We ran PBEsol+D3 on Cd4TeSe3 [P-43m] (using the Hg4TeSe3 cell parameters) (remark: without LO-TO splitting) and found that its highest optical phonon frequency at Γ is 191 cm⁻¹.
We ran PBE on TiMo [Cmmm] (ε_[010] = -0.5%, uniaxial) (remark: without LO-TO splitting) and found that its highest optical phonon frequency at Γ is 230 cm⁻¹.
We ran PET-OMAD-S (machine-learned potential) on In2Al8P5Sb5 [Cm] (remark: without LO-TO splitting) and found that its highest optical phonon frequency at Γ is 417 cm⁻¹.
In experiments on ZnS (F-43m), the highest zone-centre phonon is 276.9 cm⁻¹ (inelastic neutron scattering at room temperature). We ran PBE on 8H-ZnS [P63mc] (remark: without LO-TO splitting) and found that its highest optical phonon frequency at Γ is 326 cm⁻¹.
When Cu2WO4 [Fd-3m] is calculated with PBEsol (remark: without LO-TO splitting), the highest optical phonon frequency at Γ is 775 cm⁻¹.
We ran PBE on InAlZnO4 [R3m] (remark: without LO-TO splitting) and found that its highest optical phonon frequency at Γ is 652 cm⁻¹.
In experiments on unstrained ZrS2 (P-3m1), the highest zone-centre phonon is 335 cm⁻¹ (Raman at room temperature). We ran PBE+D3(BJ) on ZrS2 [P-3m1] ((0001) plane strained biaxially by -1%) (remark: without LO-TO splitting) and found that its highest optical phonon frequency at Γ is 332 cm⁻¹.
We ran PET-OMAD-S (machine-learned potential) on Si3Ge2Sn [Imm2] (remark: without LO-TO splitting) and found that its highest optical phonon frequency at Γ is 457 cm⁻¹.
When In3Ga4Sb7 [R3m] is calculated with PET-OMAD-S (machine-learned potential) (remark: without LO-TO splitting), the highest optical phonon frequency at Γ is 210 cm⁻¹.
When TiSi [Cmmm] (-2.4% uniaxial strain along [001], other dimensions held) is calculated with LDA (remark: without LO-TO splitting), the highest optical phonon frequency at Γ is 401 cm⁻¹.
We ran PBE+D3(BJ) on Cd2HgS2Se [P3m1] ((0001) plane strained biaxially by -0.8%) (remark: without LO-TO splitting) and found that its highest optical phonon frequency at Γ is 291 cm⁻¹.
In experiments on unstrained AlSb (F-43m), the highest zone-centre phonon is 319 cm⁻¹ (infrared reststrahlen reflectivity). When zincblende AlSb ((001) plane strained biaxially by +3%) is calculated with PBE (remark: without LO-TO splitting), the highest optical phonon frequency at Γ is 293 cm⁻¹.
We ran PBE on TaMoCo2 [Cmmm] (remark: without LO-TO splitting) and found that its highest optical phonon frequency at Γ is 253 cm⁻¹.
We ran SevenNet-l3i5+D3(BJ) (machine-learned potential) on MgHgI4 [P-4m2] (remark: without LO-TO splitting) and found that its highest optical phonon frequency at Γ is 271 cm⁻¹.
We ran PET-OMAD-S (machine-learned potential) on TaNbC2 [P3m1] (remark: without LO-TO splitting) and found that its highest optical phonon frequency at Γ is 686 cm⁻¹.
We ran PET-OMAD-S (machine-learned potential) on Ta3Si5C8 [P-4] (remark: without LO-TO splitting) and found that its highest optical phonon frequency at Γ is 794 cm⁻¹.
We ran SevenNet-l3i5 (machine-learned potential) on NbW [Cmmm] (using the VW cell parameters) (remark: without LO-TO splitting) and found that its highest optical phonon frequency at Γ is 245 cm⁻¹.
When Hg6S5Te [P3m1] is calculated with Stillinger-Weber (force field) (remark: without LO-TO splitting), the highest optical phonon frequency at Γ is 345 cm⁻¹.
We ran MACE-MPA-0 (machine-learned potential) on MgAg2 [Cmcm] (external pressure of 8 GPa) (remark: without LO-TO splitting) and found that its highest optical phonon frequency at Γ is 272 cm⁻¹.
We ran PBEsol on CdCl2 [Pnnm] (remark: without LO-TO splitting) and found that its highest optical phonon frequency at Γ is 275 cm⁻¹.
When unstrained CdO (rocksalt, Fm-3m) is measured, the highest zone-centre phonon is 262 cm⁻¹ (infrared measurements). When CdO [F-43m] (+1% biaxial strain in the (110) plane) is calculated with MACE-MPA-0 (machine-learned potential) (remark: without LO-TO splitting), the highest optical phonon frequency at Γ is 306 cm⁻¹.
We ran PET-OMat-S (machine-learned potential) on Co3PdNi3 [R3] (remark: without LO-TO splitting) and found that its highest optical phonon frequency at Γ is 259 cm⁻¹.
We ran SevenNet-l3i5 (machine-learned potential) on NaMgSb [P4/nmm] ((001) plane strained biaxially by -2.4%) (remark: without LO-TO splitting) and found that its highest optical phonon frequency at Γ is 228 cm⁻¹.
Experimentally, unstrained Cu2O (Pn-3m) has a highest zone-centre phonon of 79 meV (Γ4- (Γ15-) mode). When cuprite (Cu2O) (ε_[111] = -3%, uniaxial) is calculated with rigid-ion Morse (force field) (remark: without LO-TO splitting), the highest optical phonon frequency at Γ is 718 cm⁻¹.